Simulation summary

crystal & symmetry & system & expt. & theory & remark & result \\
\hline
MgAl$_{2}$S$_{4}$ (magnesium thioaluminate) & #166 & - & MgAl2S4 (Pnma): band gap = 4.14 eV (single crystal, 300 K, optical energy gap) & rev-vdW-DF2 & - & computed VBM–CBM gap 2.05 eV \\
NaNO & C2/m & gap: G0W0 & - & the Bethe-Salpeter equation (on r2SCAN's bands, from G0W0's gap) & - & computed energy of the lowest optically active exciton (with E$_{g}$ from G0W0) 4.27 eV \\
Tl2Cd2O3 & P21/c & (100) surface & - & r2SCAN & perhaps lowered by a distortion & surface formation energy 0.25 J/m^2 \\
Pd$_{2}$Ga$_{3}$Ge & #115 & spin-orbit: if heavy & - & r2SCAN & - & logarithmic moment ω$_{log}$ of the Eliashberg spectral function at the r2SCAN level, after any spin-orbit correction 8.8 meV; r2SCAN London penetration depth λ$_{L}$ in the clean limit, including any SOC correction 37 nm; coherence length ξ of the defect-free superconductor from r2SCAN, with any correction for spin-orbit interaction 285 nm; r2SCAN Fermi-surface spread of the superconducting gap Δ$_{k}$, including any spin-orbit correction 29 %; electron–phonon coupling constant times mean square phonon energy (r2SCAN, including any spin–orbit correction) 117 meV² \\
HfTa$_{3}$C$_{4}$ & #221 & - & - & r2SCAN & - & incompressibility 316 GPa \\
CdCr$_{2}$Te$_{3}$ & #119 & (1 1 6) surface & - & r2SCAN+rVV10 & - & surface formation energy 0.38 J/m^2 \\
TlV3O8 & P21/m & - & - & r2SCAN+U & - & G 15 GPa; Young modulus 39 GPa \\
Si$_{17}$C$_{18}$ & #146 & - & - & r2SCAN & - & density 3.23 g/cm³; energy above the convex hull of competing phases 46 meV/atom; E$_{coh}$ per atom 6.43 eV per atom \\